1. rock-salt MgTe (001) surface, d_slab = 17.9 Å: DFT (PBE) surface energy 0.22 J/m2
2. Sc3Ga2AlN6 (#8): WC (remark: doubtful: it includes the strain energy of another functional's geometry) E_form -1.48 eV per atom
3. ScSbSeTe2 (#160), phosphorus substitutional on selenium, 14.3% P substitution: PBE+D3(BJ) unit-cell edge length a 4.057 Å, lattice parameter c 29.07 Å, average nearest-neighbor distance at the 3-coordinate dopant site 2.553 Å, change in cell volume per atom -1.803 %
4. Mg2ZnO3 (#164), neutral vacant zinc site, 48-atom supercell, elemental reference states: MACE-MPA-0 (machine-learned potential) ΔE_f 2.57 eV
5. TaWN2 (P3m1): DFT (PBEsol) E_form -0.49 eV per atom
6. WC-type NbN (11-20) surface, d_slab = 5.9 Å: DFT (PBEsol) work function φ 4.09 eV [measured: NbN (phase not stated): work function = 3.92 eV]
7. Ga2AlPAs2 (I-4m2): DFT (PBEsol) minimum optical phonon frequency ω_min at the Γ point (imaginary modes negative) 79.38 cm⁻¹
8. In6As5Sb (010) surface (#8), d_slab = 19.6 Å: PET-OMAD-S (machine-learned potential) surface energy 0.53 J/m2
9. SnGeSi4 (#44): r2SCAN meta-GGA electron effective mass 0.28 m_0
10. ZrSiC2 (#156), vanadium substitutional on zirconium (site 3 of 3), 11.1% V substitution: DFT (PBEsol) unit-cell edge length a 3.282 Å, lattice parameter c 16.54 Å, average nearest-neighbor distance at the 4-coordinate dopant site 1.931 Å, change in cell volume per atom -2.153 %
11. α-CV2 (010) surface, d_slab = 11.4 Å: DFT (PBEsol) surface energy 3.74 J/m2
12. rock-salt AgF (Fm-3m): DFT (PBEsol) unit-cell edge length a 4.886 Å, mass density 7.223 g/cm³, mean NN distance 2.443 Å, Ag–neighbour distance averaged over the 6 closest atoms 2.443 Å [measured: a = 4.93 Å (NaCl type), density = 7.076 g/cm³ (rock salt (B1))]
13. 2H-WSe2 (P63/mmc), neutral O interstitial, 24-atom cell: PBE+D3(BJ) greatest distance moved by any host atom 0.098 Å
14. NiCu (100) surface (#12), d_slab = 9.9 Å: DFT (PBEsol) work function φ 4.56 eV
15. CaAgAs (#194): r2SCAN meta-GGA volume per atom 22.4 A^3/atom [measured: CaAgAs (P-62m): volume = 21.32 Å³/atom (diffraction)]
16. HfN (10-10) surface (#194), d_slab = 8.2 Å: DFT (PBE) surface energy 2.03 J/m2